DFT results

r2SCAN+rVV10 run on triclinic AlNaSn5 in P1 finished: cell volume per atom = 31.5 Å^3/atom
DFT (r2SCAN) run on tetragonal AsBiO4 in I41/a finished: ⟨ħω_LO⟩ = 50 meV, clamped-ion dielectric constant ε∞ for polaron modeling = 4.98, static relative permittivity εs entering the polaron model = 33.2
DFT (r2SCAN) run on trigonal HfO6Pt2 in P-31m finished: r²SCAN fraction of the positive part of CTE(300 K) compensated by modes with γi < 0 = 2 %, mean linear thermal expansion coefficient at 300 K within the full quasi-harmonic approximation (r2SCAN) = 3.9 10⁻⁶/K
DFT (r2SCAN) run on orthorhombic ordered In0.2Al0.8N in Cmc21 finished: high-frequency dielectric constant ε∞ (r2SCAN) = 4.69 [observed: In0.2Al0.8N (alloy, P63mc): electronic permittivity 4.8 (film, along c, 300 K, spectroscopic ellipsometry)]
DFT (PBEsol) run on orthorhombic HfNb3Ti2 (010) surface in Cmmm finished: surface energy per unit area = 2.10 J/m²
r2SCAN+U run on YTiO3 in P-1 finished: cell volume per atom = 13.0 Å^3/atom [observed: YTiO3 (Pnma): volume 11.55 Å³/atom (293 K, diffraction)]
DD-r2SCANH with spin-orbit coupling run on tetragonal Br4Cu2Zn in I-42m finished: calculated E_gap = 3.66 eV
DFT (r2SCAN) run on triclinic Ca2O7Sc4 (-112) surface in P-1 finished: E_vac − EF = 2.60 eV
DFT (r2SCAN) run on orthorhombic Br2Sr in Pbca finished: calculated density = 4.03 g/cm3, formation energy ΔEcp relative to the most competing phases = -830 meV per atom, energy of cohesion = 3.90 eV per atom [observed: Br2Sr (P4/n): density 4.22 g/cm³ (288 to 298 K), cohesive energy 271.8 kcal/mol (298 K)]
DFT (r2SCAN) run on orthorhombic CuSc2Tc in Pmma finished: r2SCAN electron-phonon resistivity at 300 K in the lowest-resistivity direction, including any SOC correction = 26.55 micro-ohm cm
DFT (r2SCAN) run on rhombohedral BaPt3 (0001) surface in R-3m finished: surface energy per unit area = 0.92 J/m²
isotropic Eliashberg theory in r2SCAN run on Hf6TaN8 in Fm-3m finished: isotropic Eliashberg Tc = 10.7 K